C13: calculated and measured

Ba2TiSi2O8 (P4bm): calculated: r2SCAN 50.1 GPa | experiment: 44 GPa (fresnoite, 298 K)
hcp Co (P63/mmc): calculated: LDA 152 GPa; PBE 114 GPa; r2SCAN0 48.9 GPa; PBEsol 131 GPa; r2SCAN 122.1 GPa | experiment: 103 GPa (single crystal, 298 K); 102.7 GPa; 101.9 GPa (hcp, single crystal, 73 K); 102.1 GPa (hcp)
tetragonal BaTiO3 (P4mm): calculated: HSE06+D3 95.1 GPa | experiment: 111 GPa (tetragonal, single crystal, 296 K); 152 GPa; 123 GPa (tetragonal, 298 K)
trigonal Se: calculated: PBE 9.24 GPa; r2SCAN 13.8 GPa; PBEsol 28.83 GPa; PET-OMat-S (machine-learned potential) 5.63 GPa; LDA 34.95 GPa | experiment: 26.2 GPa (hexagonal, single crystal, 300 K)
CeRhIn5 (P4/mmm): calculated: LDA 62 GPa; PBEsol 55.5 GPa; AM05 53.4 GPa; revPBE+D3 51.9 GPa; r2SCAN+rVV10 50.1 GPa | experiment: 54 GPa (tetragonal HoCoGa5 type, single crystal, 300 K, resonant ultrasound spectroscopy)
gray As: calculated: optB88-vdW 28.9 GPa; PBE 25.79 GPa; revTPSS 28.4 GPa; PBEsol 30.6 GPa; LDA 34.8 GPa | experiment: 62.3 GPa (295 K, quoted from Pace et al.); 64.3 GPa (single crystal, ultrasonic pulse echo)
2H graphite (C): calculated: rev-vdW-DF2 -4.2 GPa; GFN1-xTB (tight binding) 2.32 GPa; LDA -2.68 GPa; optB88-vdW -13.05 GPa; r2SCAN+rVV10 -4.6 GPa | experiment: 15 GPa (graphite, 298 K, highly ordered pyrolytic graphite, in air); 0 GPa (graphite, single crystal, inelastic x-ray scattering)
C40 CrSi2 (P6222): calculated: PBE 105 GPa; PW91 107.6 GPa; MACE-MPA-0 (machine-learned potential) 136 GPa; PBEsol 111.8 GPa; r2SCAN 112 GPa | experiment: 82.6 GPa (single crystal)
low quartz (SiO2): calculated: LDA 25.58 GPa; PBEsol 5.82 GPa; PBE 13.79 GPa; r2SCAN 12.11 GPa; SevenNet-0 (machine-learned potential) 13.55 GPa | experiment: 11.91 GPa (quartz, single crystal, constant electric field)
α-Zr (P63/mmc): calculated: LDA 80.9 GPa; PBE 66.1 GPa; HSE06 61.5 GPa; PBE0 61.3 GPa; PBEsol 72.54 GPa | experiment: 64.8 GPa (α, single crystal, 73 K); 65.3 GPa (single crystal, 298 K)
Ti5Si3 (P63/mcm): calculated: PBE0 56 GPa; PBEsol 58.5 GPa; LDA 63.8 GPa; r2SCAN 54.6 GPa; rVV10 53.1 GPa | experiment: 53 GPa; 53.4 GPa (single crystal, rectangular parallelepiped resonance)
rhombohedral Bi (R-3m): calculated: MACE-MPA-0 (machine-learned potential) 27.39 GPa; LDA 29.41 GPa; PBE0 21 GPa; r2SCAN 19.5 GPa; r2SCAN+rVV10 24 GPa | experiment: 24.7 GPa (trigonal, single crystal, 298 K, adiabatic); 24.9 GPa (α-As type); 24.5 GPa (trigonal, single crystal, 293 K, ultrasonic); 24.4 GPa (295 K, quoted from Pace et al.)
defect stannite HgIn2Te4: calculated: PBE0 17.2 GPa; HSE06 16.5 GPa; PBEsol 20.21 GPa; PBE 14.8 GPa; r2SCAN 18.9 GPa | experiment: 21.8 GPa (defect stannite, single crystal, 77 K or room temperature, ultrasonic pulse superposition)
rhombohedral LaAlO3 (R-3c): calculated: PBE 85.16 GPa; B3LYP 95.7 GPa; rVV10 95 GPa; PBE0 105 GPa; PBEsol 96.95 GPa | experiment: 93 GPa (Brillouin scattering and ultrasound)
xenotime-type LuPO4: calculated: PBE 97.2 GPa; PBE0 103 GPa; HSE06 103 GPa; PBEsol 104.2 GPa; PBE+D3 102 GPa | experiment: 115 GPa (Brillouin scattering)
URu2Si2 (I4/mmm): calculated: r2SCAN 92.7 GPa | experiment: 112.8 GPa (20 K, resonant ultrasound spectroscopy)